When Ru3Ba2O8 [C2/m] (-3.6% biaxial strain in the (001) plane) is calculated with DFT (PBEsol), the volume is 14 Å³ per atom. When FeO [P6_3mc] (on the lattice of CoO) is calculated with DFT (PBEsol), the spin polarisation near the Fermi level is -26.03 %. We ran r2SCAN meta-GGA on Al2Ni4HfSc [P-6m2] and found that its elastic stiffness constant C33 is 207.7 GPa, its elastic stiffness constant C44 is 55.14 GPa, its Poisson's ratio (Voigt–Reuss–Hill average) is 0.323, its aggregate compressional wave velocity VP is 5.482 km s⁻¹, its transverse wave speed cT in a polycrystalline solid is 2.802 km s⁻¹ and its θD from the mean sound velocity is 385.1 K. When Ru3Ga2B2 [Cmmm] is calculated with PET-MAD-S 1.6 (machine-learned potential) (remark: without LO-TO splitting), the highest phonon wavenumber at q = 0 (without LO–TO splitting) is 825 cm-1. When TbPdAl5 [P4/mmm] is calculated with LDA+U, the net magnetization is 0.9 μB per atom. When ZnCu2Ti [P4/mmm] is calculated with HSE06 hybrid DFT (remark: doubtful: it includes the strain energy of another functional's geometry), the heat of formation is 0.0 eV/atom. When Pd7Fe2 [P-62m] (on the lattice of Fe2Ni7) is calculated with optPBE-vdW, the D(E) averaged from about 0.2 eV below to about 0.2 eV above EF is 0.720 states/eV per atom, the spin polarisation near the Fermi level is -19.36 % and the maximum local spin moment is 2.751 μB. When C16F8I2 [P2_1/c] (at 8 GPa) is calculated with r²SCAN+D3(BJ)-ATM, the volume is 12 Å³ per atom. When C16F8I2 (P21/c) at ambient pressure is measured, the volume is 15.33 Å³/atom (123 K, diffraction). We ran DFT (PBEsol) on Bi2Au2AgK2Fr [C2/m] and found that its heat of formation is -0.3 eV/atom. When NaCrO2 [C2/m] (on the lattice of InCrO2) is calculated with DFT (PBEsol), the calculated band gap Eg is 0.0 eV. We ran v2-sregTM on wurtzite-derived ZnSiN2 and found that its 50th-percentile optical transition energy is 8.798 eV. We ran WC on hexagonal close-packed Lu (-1.5% uniaxial strain along [11-20]) and found that its D(E) averaged from about 0.2 eV below to about 0.2 eV above EF is 1.732 states/eV per atom and its mean Fermi velocity ⟨vF⟩ is 2.888 10⁵ m/s.